Within PBE+U, Cu3Mn4YO12 (space group Im-3, cubic) is found to have a magnetic moment of 0.80 μB per atom. As measured, Cu3Mn4YO12 (Im-3) has a saturation moment per atom of 0.47 μB. MnP2FeO6 (space group R3) (-1.5% biaxial strain in the (0001) plane) was studied in PBE, where its magnetic moment equals 0.10 μB per atom. PdCoFe6 (space group Amm2, orthorhombic) (+2.25% shear strain between [100] and [010]) was studied in r2SCAN, where its magnetic moment equals 2.38 μB per atom. FeZrCa2O6 (space group Fm-3m, cubic) (on the lattice of Ba2ZrFeO6) was studied in PBE (remark: doubtful), where its magnetic moment equals 0.40 μB per atom. Within r2SCAN, MnCdSSe (space group Cm, monoclinic) (+2.4% shear strain between [010] and [001]) is found to have a magnetic moment of 0.00 μB per atom. Within PBE, TiAg (space group Pm-3m) is found to have a magnetic moment of 0.50 μB per atom. Within r2SCAN, monoclinic MnSb2S4 (+0.75% biaxial strain in the (001) plane) is found to have a magnetic moment of 0.71 μB per atom. Al5Ni3CoRu (space group Amm2, orthorhombic) was studied in PBEsol, where its magnetic moment equals 0.07 μB per atom. InCoBaF7 (space group C2/c, monoclinic) was studied in r2SCAN, where its magnetic moment equals 0.00 μB per atom. Within LDA, hematite (iron(III) oxide) (spins ferromagnetic) is found to have a magnetic moment of 1.37 μB per atom. In the lab, Fe2O3 (α (hematite), R-3c) shows a saturation moment per atom of 0.002 μB (in a saturating field, along perpendicular to [111], weak ferromagnetic moment of canted antiferromagnet). Within PBE, MnGe3S2Se2 (space group Imm2, orthorhombic) is found to have a magnetic moment of 0.62 μB per atom. Ni (space group Fm-3m) was studied in WC, where its magnetic moment equals 0.64 μB per atom. In experiments on it, the saturation moment per atom is 0.6 μB (bulk value). Within r2SCAN, VMnCa2O6 (space group I4/mmm, tetragonal) is found to have a magnetic moment of 0.00 μB per atom. yttrium chromate(V) (space group I41/a, tetragonal) (+1% biaxial strain in the (001) plane) was studied in SCAN, where its magnetic moment equals 0.17 μB per atom. Within optB88-vdW, FeBiO2S (space group Pmm2, orthorhombic) is found to have a magnetic moment of 0.69 μB per atom. Within PBEsol, Co4Cu (space group Cm) (-1% uniaxial strain along [100]) is found to have a magnetic moment of 1.25 μB per atom. Within PBEsol+U, MnTiPb2O6 (space group Fm-3m, cubic) (remark: not the ground state) is found to have a magnetic moment of 0.30 μB per atom. Within PBE, Pd5Ni4Co (space group P-6m2, hexagonal) (on the lattice of CoNi4Cu5) is found to have a magnetic moment of 0.60 μB per atom. Within SCAN, CoBC (space group P-6m2) (at 1.5 GPa) is found to have a magnetic moment of 0.62 μB per atom. Cr2TaCN2 (space group Amm2, orthorhombic) was studied in PBE, where its magnetic moment equals 0.10 μB per atom. full-Heusler Fe2MnGe was studied in r2SCAN, where its magnetic moment equals 1.40 μB per atom. In the lab, Fe2MnGe (alloy, P63/mmc) shows a saturation moment per atom of 1.275 μB (10 K, SQUID magnetometry up to 5 T). Within PBE+D3(BJ), Sn3VS6Se2 (space group P2/m, monoclinic) (+1.6% biaxial strain in the (001) plane) is found to have a magnetic moment of 0.06 μB per atom. NbVO4 (space group P-4m2, tetragonal) (on the lattice of ScNbO4) was studied in MS2, where its magnetic moment equals 0.33 μB per atom. Within LDA, PdPtCoFe (space group Pmmm, orthorhombic) is found to have a magnetic moment of 1.37 μB per atom.